First-principles data

potassium bromoplatinate (K₂PtBr₆) [No. 128], (001)-plane biaxial strain: +0.75%; PBEsol; calculated minimum direct band gap 1.318 eV
GePt₂S₄Se₂ [No. 156]; HSE06; calculated minimum direct band gap 1.593 eV
Cu₂CdSiSe₂Te₂ [No. 42], (100)-plane biaxial strain: -2.25%; r²SCAN+D3(BJ); calculated minimum direct band gap 0.573 eV
ordered Ge₀.₅Sn₀.₂₅Si₀.₂₅O₂ [No. 47], uniaxial ε_[001] = +2%, ε_⊥ = 0; HSE06; calculated minimum direct band gap 3.330 eV
C₁₈H₁₂N₂S₂ [No. 2], under 2 GPa pressure; HSE06+D3(BJ); calculated minimum direct band gap 1.117 eV
magnesium mercury sulfide MgHg₂S₃ [No. 9]; CAM-B3LYP; calculated minimum direct band gap 4.181 eV
FrMnAs [P4/nmm]; SCAN0; calculated minimum direct band gap 0.980 eV; highest spin moment of any atom 4.277 Bohr magnetons
ordered GaTa₀.₂₅Nb₀.₇₅O₄ [No. 5], -1.2% [001] uniaxial strain; evGW0@r²SCAN; calculated minimum direct band gap 5.296 eV
Al3Ga3S6TeSe2 [Cm], +2% biaxial strain in the (001) plane; r²SCANh; calculated minimum direct band gap 1.730 eV
germanium oxide (GeO₂) [No. 12]; GW (G₀W₀@r²SCAN); calculated minimum direct band gap 4.828 eV [experimental value: GeO2 (rutile, P42/mnm): optical gap 5.35 eV (direct-allowed transition)]
MoPt₂Se₅Te [No. 8], uniaxial ε_[010] = +1.5%, ε_⊥ = 0; LAK; calculated minimum direct band gap 0.288 eV
copper scandium fluoride CuScF₄ [No. 215], under 4 GPa pressure; rev-vdW-DF2; calculated minimum direct band gap 1.460 eV
4H-germanium [No. 194], +2% [0001] uniaxial strain; HSE06; calculated minimum direct band gap 0.369 eV
ilmenite-type calcium tin oxide, strained +0.75% in shear between [0001] and [11̄00]; DD-r²SCANH; calculated minimum direct band gap 6.327 eV
TaMnCoAl intermetallic [No. 216], (110)-plane biaxial strain: +2.4%; HSE03; calculated minimum direct band gap 0.950 eV
delafossite copper gallium oxide [No. 166], +0.75% [112̄0] uniaxial strain; HSE06; calculated minimum direct band gap 3.770 eV; ΔE vs. the undeformed cell 0.338 meV/atom; axial stress under uniaxial loading (tensile positive) 1.557 GPa [experimental value: unstrained CuGaO2 (Pna21): band gap 1.47 eV (powder, diffuse reflectance absorption edge)]
MgB2GeO6 [R-3], +3% shear strain between [1-100] and [0001]; TM; calculated minimum direct band gap 4.744 eV
Hf2PtSe4Te2 [Cm]; r²SCAN+rVV10; calculated minimum direct band gap 0.736 eV
titanium cadmium iodide Ti₂CdI₄ [No. 12], (001)-plane biaxial strain: -0.8%; HSE06; calculated minimum direct band gap 0.376 eV
BaSbO₃ [No. 12]; HSE06; calculated minimum direct band gap 2.720 eV [experimental value: BaSbO3 (breathing-distorted cubic perovskite, Fm-3m): smallest direct gap 2.54 eV (powder, 300 K, diffuse reflectance spectroscopy)]
4H-germanium carbide [No. 186], -3% [0001] uniaxial strain; RS-DDH; calculated minimum direct band gap 3.755 eV
indium sesquioxide (In₂O₃) [No. 12], under 2 GPa pressure; HSE06; calculated minimum direct band gap 2.247 eV [experimental value: In2O3 (cubic, Ia-3) at ambient pressure: band gap 2.8 eV]
ordered Zn₀.₅Cd₀.₅Sn₂O₃ [No. 6]; HSE06; calculated minimum direct band gap 1.948 eV
cesium strontium hydride CsSrH₃ [No. 221], +1% [001] uniaxial strain; GW (G₀W₀@PBE); calculated minimum direct band gap 4.882 eV
ordered Sn₀.₁₂₅Ge₀.₈₇₅Se₀.₅Te₀.₅ [No. 6]; LDA; calculated minimum direct band gap 0.452 eV
Al6BAs7 [R3m]; HSE06; calculated minimum direct band gap 1.088 eV
Li2TlGaSe4 [I-42m]; EV93; calculated minimum direct band gap 1.183 eV
HfZr₂SSe₅ [No. 156]; rev-vdW-DF2; calculated minimum direct band gap 0.862 eV
potassium uranate (K₂UO₄) [No. 139]; sX-LDA; calculated minimum direct band gap 3.752 eV
beryllium silver fluoride BeAg₂F₄ [No. 121]; optB88-vdW; calculated minimum direct band gap 1.460 eV
lithium uranium oxide Li₄UO₅ [No. 87], (001)-plane biaxial strain: +1.5%; HSE06; calculated minimum direct band gap 4.213 eV; ΔE vs. the undeformed cell 1.864 meV/atom; half-trace of the in-plane stress tensor (compression negative) 1.949 GPa
potassium ytterbium bromide KYbBr₃ [No. 221]; r²SCAN+SOC (remark: 4f levels left out); calculated minimum direct band gap 4.713 eV